Simulation summary

* BiScSeTe$_2$, two-dimensional crystal, uniaxial ε = +2.4% along the shortest lattice translation: HSEsol calculated band gap 1.3 eV
* MgCdZn$_2$O$_4$ (magnesium cadmium zinc oxide) in #5, atomic ordering with C2 symmetry: LDA calculated band gap 0.8 eV
* Be$_3$ZnO$_4$ (beryllium zinc oxide) in #121, +1.5% biaxial (001) strain at constant perpendicular cell length: PBE0@PBE calculated band gap 6.9 eV
* Cs$_2$PdF$_6$ (cesium palladium fluoride) in #225, ε_[111] = -2%, uniaxial: SCAN calculated band gap 2.9 eV
* CsLaSn2O6 in I-42m: HSE06 calculated band gap 2.5 eV
* HfMoCN in #160: vdW-DF-cx calculated band gap 0.0 eV
* ZrNbCN in R3m, -1% biaxial strain in the (0001) plane: PBEsol calculated band gap 0.0 eV
* intermetallic RuRhTi$_2$ in #123, keeping the RuRhAl$_2$ lattice: r2SCAN calculated band gap 0.0 eV
* rhombohedral barium metatitanate, (0001)-plane biaxial strain: +0.8%: HSE06 calculated band gap 4.1 eV; vs measured: unstrained BaTiO3 (P4mm): band gap 3.1 eV (powder, diffuse reflectance)
* theta-aluminum(III) oxide, shear strain of +1.5% between the [010] and [100] directions: HSE06@PBE calculated band gap 6.7 eV; vs measured: unstrained Al2O3 (θ, C2/m): band gap 7.4 eV
* rhombohedral double perovskite Ba$_2$BiTaO$_6$, +2% biaxial (0001) strain at constant perpendicular cell length: HSE06 calculated band gap 3.7 eV; vs measured: Ba2BiTaO6 (R-3): band gap 3.2 eV (film, 40 nm, optical absorption)
* intermetallic CoAgCu$_3$ in #44, ε_[010] = -0.5%, uniaxial: PBE calculated band gap 0.0 eV
* magnesium chromate(VI) in #63: r2SCAN calculated band gap 2.6 eV
* Nb$_4$CP$_3$ in #47: WC calculated band gap 0.0 eV
* Mo$_4$O$_5$ (molybdenum oxide) in #87, keeping the Ti$_4$O$_5$ lattice: r2SCAN+rVV10 calculated band gap 0.0 eV
* caesium silver indium chloride double perovskite, (001)-plane biaxial strain: +1.5%: PBE0@PBE calculated band gap 2.9 eV
* ordered Ge$_{0.5}$Si$_{0.5}$C in #160, 1 GPa: GFN1-xTB (tight binding) (remark: doubtful: it relaxed to a cell whose proportions differ from the given one's by over 8%) calculated band gap 1.7 eV
* WMoS2Se2 in P-6m2, +1% uniaxial strain along [1-100]: rev-vdW-DF2 calculated band gap 0.5 eV; vs measured: WMoS2Se2 (alloy, P63/mmc): optical gap 1.74 eV (nanostructure, UV-Vis absorbance)
* Cu$_3$Cd$_3$P$_4$ (copper cadmium phosphide) in #215: PBEsol calculated band gap 0.0 eV
* Sc$_2$Ti$_2$O$_7$ (scandium titanium oxide) in #227: PBE0 calculated band gap 4.7 eV
* InBAlN$_3$ in #4: HSE06 calculated band gap 3.6 eV
* intermetallic CoAuTl$_2$Al$_2$ in #166: PW91 calculated band gap 0.0 eV
* CuPt-ordered In$_{0.5}$Ga$_{0.5}$P, +2% biaxial (0001) strain at constant perpendicular cell length: HSE06@PBE calculated band gap 1.0 eV; vs measured: unstrained In0.5Ga0.5P (R3m): band gap 1.8 eV (spontaneously ordered sample, approximate value)
* ZrTaNb4N6 in P3m1, at 5 GPa: PBE calculated band gap 0.0 eV